With r2SCAN meta-GGA, we obtain for a (10-10) slab of In3Sb2 in #164 (slab thickness = 4.2 Å) a calculated band gap of 0.00 eV.
With r2SCAN meta-GGA, we obtain for Pt3Pd in #194 a calculated band gap of 0.00 eV.
Measurements on GaAlO3 (alloy, R-3c) find a band gap of 6.45 eV (film, XPS energy-loss onset). Calculations on GaAlO3 in #11 with HSE06 hybrid DFT yield a calculated band gap of 5.30 eV.
Calculations on an isolated sheet of PtV2S6 in #12 (thickness 1 layer) with HSE06+D3(BJ) yield a calculated band gap of 0.00 eV.
Calculations on CdZn2HgSe3Te in Cm with SCAN0 yield a calculated band gap of 1.96 eV.
Calculations on a (010) slab of Ba6O5F in #12 (slab thickness = 17.4 Å) with HISS yield a calculated band gap of 0.00 eV.
With HISS, we obtain for a (100) slab of Rb2N3I in #127 (slab thickness = 6.2 Å) a calculated band gap of 5.29 eV.
Experimentally, bulk SrAg2GeS4 (tetragonal Ag2BaGeS4 type, I-42m) has a band gap of 1.73 eV (powder, diffuse reflectance). With mBEEF, we obtain for the (001) surface of SrAg2GeS4 in I222 (11.4 Å film) a calculated band gap of 1.54 eV.
With DFT (PBEsol), we obtain for a (10-10) slab of Ti3Ru2Sn3 in #189 (slab thickness = 18.8 Å) a calculated band gap of 0.00 eV.
Calculations on InAlGa2As2Sb2 in #8 with r2SCAN meta-GGA yield a calculated band gap of 0.55 eV.
With MS-B86bl, we obtain for a (110) slab of Heusler TiPd2In (slab thickness = 6.7 Å) a calculated band gap of 0.00 eV.
Calculations on the (100) surface of LaInO in P4/nmm (8.1 Å film) with HISS+SOC yield a calculated band gap of 0.00 eV.